Task: estimate the PBE result for ZnHg3S4 (space group P-43m).
Answer: atomic volume 25.1 Å^3/atom

Task: estimate the PBE result for trigonal W2Mo (space group P-3m1).
Answer: atomic volume 16.0 Å^3/atom

Task: estimate the PBE result for cubic C (space group Fd-3m).
Answer: atomic volume 5.7 Å^3/atom
Experimentally, C (Fd-3m) has a volume of 5.67 Å³/atom (283 K, diffraction).

Q: What does PBE give for rock salt ScAs (space group Fm-3m) (under 2 GPa pressure)?
A: The atomic volume is 20.2 Å^3/atom.
Experimentally, ScAs (Fm-3m) at ambient pressure has a volume of 20.39 Å³/atom (diffraction).

Q: What does SevenNet-0 (machine-learned potential) give for sphalerite (ZnS) (biaxially strained by +2.4% in the (001) plane)?
A: The atomic volume is 20.6 Å^3/atom.
Measurements on unstrained ZnS (F-43m) find a volume of 19.84 Å³/atom (diffraction).

Q: What does r²SCAN give for tetragonal Ti2Cd (space group I4/mmm)?
A: The atomic volume is 18.2 Å^3/atom.
Experiment gives it a volume of 18.36 Å³/atom (diffraction).

Task: estimate the rSCAN result for trigonal Cd2STe (space group P3m1).
Answer: atomic volume 30.1 Å^3/atom

Task: estimate the r2SCAN+rVV10 result for cubic KTaS3 (space group Pm-3m).
Answer: atomic volume 22.5 Å^3/atom